First-principles data

According to r2SCAN+rVV10, from the optical spectrum, AuSn2P (R-3m) has a plasma energy of the free electrons of 7.38 eV. At the DFT-HSE06 level, monoclinic BaCuSbSe₃ (No. 11) shows an energy of formation of -0.94 eV/atom. At the r2SCAN, for the best-conducting or the mean polarisation level, rhombohedral NaBiNb₂S₄ (No. 166) (wavelength: 633, thickness: 10) shows an energy of the lowest plasmon for the best-conducting or the mean polarisation of 4.01 eV and a photon energy at which transitions between bands give an ε2 of 1 for the best-conducting or the mean polarisation of 0.43 eV. According to DFT-r2SCAN, triclinic As₈O₁₁ (No. 1) has an energy of formation of -1.18 eV/atom. According to r2SCAN+rVV10, triclinic Si₃Cl₄F₆ (No. 2) has an energy of formation of -2.48 eV/atom. At the r2SCAN+rVV10 level, monoclinic KNaBe₂F₆ (No. 15) shows a density of 2.69 g/cm³, an energy above competing phases of -3 meV/atom and a cohesive energy of 4.90 eV/atom. At the DFT-r2SCAN level, Mn2TiGa (Fm-3m) shows a largest atomic moment of 3.21 μB, a magnetisation of 0.98 T and a size of the spin polarisation at Fermi level of 26 %. At the a learned potential, Reuss's bound at 300 K, on a structure that the potential relaxed and DFT didn't level, NbNi4Ga4 (P63/mmc) shows a Reuss bulk modulus at 300 K by a learned potential of 144.3 GPa. Measurements on LiTaSiO5 (P21/c) find a volume of 11.91 Å³/atom (diffraction). At the DFT-r2SCAN level, monoclinic LiTaSiO₅ (No. 9) shows a volume of 12.0 Å³/atom. At the r2SCAN+rVV10 level, hexagonal SrBe₃O₄ (No. 190) shows a lowest optical vibration at Γ of 97 cm⁻¹ and a highest vibration at Γ, with the longitudinal shift of 1116 cm⁻¹. Experiment gives WSCl4 (P-1) a density of 3.76 g/cm³ (single crystal, X-ray density, X-ray diffraction). According to r2SCAN+D4, WSCl4 (I4) has a density of 3.56 g/cm³ and an energy above competing phases of 17 meV/atom. At the DFT-HSE06 level, hexagonal actinium trichloride (No. 176) shows a calculated least direct gap of 6.37 eV. At the DFT-r2SCAN level, CaAgPb2O6 (Cmmm) shows a density of 7.61 g/cm³, a cohesive energy of 4.07 eV/atom and a states at Fermi level of 0.109 per eV per atom. At the DFT-r2SCAN level, hexagonal BaMnS₃ (No. 194) shows a volume of 22.3 Å³/atom. At the r2SCAN, of the electrons alone, at long wavelengths level, trigonal Na₂BaMgV₂O₈ (No. 147) shows a refractive index of 1.807 and a birefringence of 0.027. At the DFT-r2SCAN level, hexagonal WMoC₂ (No. 187) shows a depth of absorption at 30.4 nm by TDDFT of 13.3 nm, a depth of absorption at 58.4 nm by TDDFT of 5.0 nm, a reflectance at 30.4 nm by TDDFT of 0.86 % and a reflectance at 58.4 nm by TDDFT of 35.0 %.